When the (20-21) face of WTiC2 [P63/mmc, No. 194] is calculated with DFT-r2SCAN, the surface energy is 3.16 J/m2. When Ra2Ba2O7 [Pmma, No. 51] is calculated with DFT-HSE06, the net magnetic moment is 0.00 μB/atom. When the (031) face of Pa3O [Immm, No. 71] is calculated with DFT-r2SCAN, the work function is 3.16 eV. We ran DFT-r2SCAN on titanium dioxide [C2/m, No. 12] and found that its formation energy is -3.30 eV/atom. Experiment gives TiO2 (P42/mnm) a formation enthalpy of -943.9 kJ/mol, or -3.261 eV/atom (298 K, CODATA review of thermochemical data). We ran DFT-r2SCAN on magnesium orthogermanate [P4122, No. 91] and found that its bulk modulus is 168 GPa. In the lab, Mg2GeO4 (Pnma) shows a bulk modulus of 120 GPa (Brillouin spectroscopy). When Tc2Sc [Fd-3m, No. 227] is calculated with DFT-r2SCAN, the calculated band gap is 0.00 eV. In the lab, Tc2Sc (P63/mmc) shows a band gap of 0 eV (a metal, no gap). When the (001) face of Ge2NF [I-42d, No. 122] is calculated with DFT-r2SCAN, the surface energy is 0.05 J/m2. We ran DFT-r2SCAN on Ta [P6/mmm] (remark: the magnetic order is undecided) and found that its net magnetic moment is 0.03 μB/atom.